Ag2As2S3Te3 in Cm, -0.5% biaxial strain in the (001) plane / PBE / longest Ag–neighbour distance in the first coordination sphere: 3.044 angstrom / strain perpendicular to the (001) plane: 0.357 %
B2 CoAl in Pm-3m / PBE / mean density of states in a window of roughly ±0.2 eV centred on EF: 0.453 states/eV per atom / average Fermi velocity: 3.058 10⁵ m/s
In3AlAs4 in Cm / PBEsol (remark: without LO-TO splitting) / ω_max(Γ): 330 cm⁻¹
hexagonal VNbC₂ in P6̄m2, on the lattice of TaNbC2 / PBE / mean density of states in a window of roughly ±0.2 eV centred on EF: 0.325 states/eV per atom
orthorhombic InAlPSb in Pmm2, -2% biaxial strain in the (001) plane / PET-OMat-S (machine-learned potential) / min. optical phonon freq. at Γ (imag. as negative): 62.41 cm⁻¹
BaK2S2 in P-3m1, -0.5% uniaxial strain along [11-20] / WC (remark: doubtful) / hole effective mass (harmonic mean over directions): 2.518 m_0
orthorhombic BAl₂As₂Sb in Imm2 / PBEsol / mean atomic volume: 21.3 Å³ per atom
3C-Ag / PBEsol / mean density of states in a window of roughly ±0.2 eV centred on EF: 0.262 states/eV per atom / average Fermi velocity: 14.18 10⁵ m/s
ZrTa2Nb2N5 in I4/mmm / PET-OMAD-S (machine-learned potential) / K0: 291 GPa
trigonal InAlN₂ in P3m1 / HSE06 / calculated lowest direct bandgap: 2.096 eV [experiment: Al0.5In0.5N (alloy, wurtzite, P63mc): optical gap = 2.56 eV (film, sputtered on sapphire, degenerate n-type 10^20-10^21 cm-3, Burstein-Moss shifted)]
tetragonal Rb₂PbCdCl₆ in P4/mmm / HSE06@PBE / calculated VBM–CBM gap: 1.81 eV
cubic Rb₄MoS₄ in P4̄3m / PBEsol / mean atomic volume: 31.9 Å³ per atom
BaSr2Zr3O9 in P-3m1 / rigid-ion Morse (force field) / min. optical phonon freq. at Γ (imag. as negative): 31.55 cm⁻¹
tetragonal BaCaZr₂O₆ in P4/mmm / LAK / calculated VBM–CBM gap: 3.90 eV
rhombohedral PbCdTe₂ in R3m / HSE06@PBE / calculated lowest direct bandgap: 1.045 eV
rhombohedral MgBi₂TiO₆ in R3̄ / PBEsol / calculated lowest direct bandgap: 2.469 eV
Ta2SiGe in Pmmm / PBE / mean density of states in a window of roughly ±0.2 eV centred on EF: 0.429 states/eV per atom / average Fermi velocity: 7.737 10⁵ m/s
tetragonal ScGaAl₂N₄ in P4̄2m, at 5 GPa / HSE06 / calculated VBM–CBM gap: 4.40 eV
tetragonal BaTiO₃, +2% biaxial strain in the (001) plane / GW (G0W0@PBE) / calculated lowest direct bandgap: 3.651 eV [experiment: unstrained BaTiO3 (tetragonal, P4mm): smallest direct gap = 3.13 eV (single crystal, 298 K, from k^2 extrapolation, optical absorption edge)]
trigonal NbSiC₂ in P3m1, -1.2% biaxial strain in the (11-20) plane / PET-OMat-S (machine-learned potential) / mean atomic volume: 12.3 Å³ per atom
tetragonal NaAuSe in P4/nmm / WC (remark: without LO-TO splitting) / ω_max(Γ): 183 cm⁻¹
trigonal VSnTe₄ in P3m1 / PBE+D3(BJ) / mean density of states in a window of roughly ±0.2 eV centred on EF: 0.740 states/eV per atom / spin polarization ratio near the Fermi energy: 52.85 % / max. atomic spin moment ms: 1.597 Bohr magnetons
wurtzite InN in P6₃mc / PBE / Hill shear modulus: 53.63 GPa / VRH Young's modulus: 140.6 GPa / elastic tensor component C11: 202.8 GPa / elastic tensor component C12: 95.44 GPa / elastic tensor component C13: 77.47 GPa / elastic tensor component C33: 210.8 GPa [experiment: C12 = 104 GPa (298 K); InN (P63mc): C11 = 225 GPa (film, grazing-incidence inelastic x-ray scattering), C13 = 108 GPa (film, grazing-incidence inelastic x-ray scattering), C33 = 265 GPa (film, grazing-incidence inelastic x-ray scattering)]
cubic NiLi in Pm3̄m / PBEsol / ρ: 5.101 g cm⁻³ / mean distance to the closest neighbouring atom: 2.403 angstrom / unit-cell parameter a: 2.775 angstrom / mean bond length between the Li site and its 8 nearest neighbours: 2.403 angstrom